Simulation summary

Mg2HgBe2S5 (I-4m2) (at 1.5 GPa) was studied in DFT-PBEsol, where its static permittivity equals 9.9. Within DFT-PBEsol, LaGaO3 (P63/mmc) is found to have a static permittivity of 31.8. Experimentally, LaGaO3 (Pnma) has a static permittivity of 25 (single crystal). Within DFT-PBEsol, Zn4AsPN6 (Cm) (+2% biaxial strain in the (010) plane, other dimensions held) is found to have a static permittivity of 12.1. Within DFT (r2SCAN), BeZnTe2 (Pmn21) is found to have a static permittivity of 9.4. Within DFT (r2SCAN), ordered Cs0.5Rb0.25K0.25F (P2/m) is found to have a static permittivity of 7.5. Pb2O3 (P21/c) (+3% uniaxial strain along [100]) was studied in DFT (r2SCAN), where its static permittivity equals 28.3. Measurements on unstrained Pb2O3 (P21/c) find a static permittivity of 15 (powder, 300 K, dielectric measurement). Cs4TlCl5 (I4) (+2.4% uniaxial strain along [100]) was studied in DFT-PBEsol, where its static permittivity equals 10.1. Ga2S2Te (I41md) (+3% uniaxial strain along [100]) was studied in DFT-PBEsol, where its static permittivity equals 9.5. ZnGa2SiN4 (I-42m) (on the lattice of ZnGa2GeN4) was studied in DFT-PBEsol, where its static permittivity equals 10.9. Within DFT (LDA), ordered Mg0.5Cd0.5O (R3m) (at 2 GPa) (remark: doubtful) is found to have a static permittivity of 8.2. Within DFT-PBEsol, Li3Tl2Br5 (C2/m) is found to have a static permittivity of 14.6. Within r²SCAN+D4, rock-salt SrO (Fm-3m) (-1.6% uniaxial strain along [111]) is found to have a static permittivity of 16.4. In the lab, unstrained SrO (Fm-3m) shows a static permittivity of 13.3 (273 K, dielectric measurement at 2 MHz). ZnCd2Al2S6 (P1) (on the lattice of ZnCd2Al2Se6) was studied in DFT-PBEsol, where its static permittivity equals 9.9. InAl6N7 (R3m) was studied in DFT-PBEsol, where its static permittivity equals 9.3. Within DFT (r2SCAN), Be2ZnSe3 (Cc) (+3.6% biaxial strain in the (001) plane) is found to have a static permittivity of 8.9. GaAl5N6 (P31m) was studied in DFT-PBEsol, where its static permittivity equals 8.9. Within DFT-PBEsol, ZnSnF6 (R-3) (-1.5% biaxial strain in the (0001) plane) is found to have a static permittivity of 6.4. Within DFT-PBEsol, NaBaAgSnTeS3 (P1) is found to have a static permittivity of 13.4. Al2Se5 (I4/m) was studied in DFT-PBEsol, where its static permittivity equals 19.6. Within r²SCAN+D3(BJ)-ATM, Cs2MgI4 (I4/mmm) is found to have a static permittivity of 7.7. Nb2O5 (C2/m) was studied in DFT (r2SCAN), where its static permittivity equals 39.4. In the lab, Nb2O5 (amorphous) shows a static permittivity of 40. BeZnSeTe (P3m1) was studied in DFT-PBEsol, where its static permittivity equals 9.3. Within DFT (r2SCAN), Sr4SnPbO8 (C2/m) (on the lattice of Sr4TiSnO8) is found to have a static permittivity of 16.7. Within DFT-PBEsol, RbSiH2 (C2) (+2% biaxial strain in the (100) plane, other dimensions held) is found to have a static permittivity of 6.2.